Ru2Si2Th (I4/mmm, no. 139)
functional: PBEsol
volume per atom: 16.9 A^3/atom

Lu3Ni3Pb2 (Cmcm, no. 63)
functional: r2SCAN+rVV10
volume per atom: 19.9 A^3/atom

CaIn4Mg (P4/mmm, no. 123)
functional: r2SCAN
integrated solar absorptance A_sol of an optically flat surface: 17 %
plasmonic FOM (−Re ε/Im ε) at 300 nm: 1.46
reflectance at 300 nm: 68 %
light transmittance τ_v of a layer of thickness 10 nm under daylight illumination: 20 %

B1 cadmium telluride
functional: r2SCAN+rVV10
magnetic moment per atom: 0.00 μB/atom

H4Hg2I3N (P-42m, no. 111)
functional: HSE06+D3
volume per atom: 25.1 A^3/atom

NiZrS2 (P3m1)
functional: HSE06
calculated smallest direct band-gap energy E_g,dir: 1.02 eV

CuMgSn (F-43m, no. 216)
functional: PBEsol
ω_log: 15.4 meV
electron–phonon coupling constant times mean square phonon energy: 91 meV²

Na4TeO5 (P-1)
functional: r2SCAN
volume per atom: 12.1 A^3/atom
measured: volume 11.88 Å³/atom (diffraction)

BaCuSn2 (Cmcm, no. 63)
functional: r2SCAN, from the optical spectrum
ω_p,intra: 4.18 eV

Sc3ZrC3 (Amm2)
functional: r2SCAN+rVV10
calculated band gap: 0.00 eV

CdK2P2Rb2 (R-3m, no. 166)
functional: r2SCAN+rVV10
volume per atom: 37.6 A^3/atom

C3N2Nb2W3 (Amm2, no. 38)
functional: r2SCAN
volume per atom: 10.6 A^3/atom

Sc3AlN (Pm-3m)
functional: anisotropic Eliashberg theory in PBEsol
T_c (aniso. Eliashberg): 0.0 K

AgVO3 (R3c)
functional: r2SCAN
enthalpy of formation: -1.76 eV/atom

cesium bromate (R3m, no. 160)
functional: HSE06
ε_s: 6.3

BaS2Sb2Te2 (P2_1/m, no. 11)
functional: r2SCAN
enthalpy of formation: -0.84 eV/atom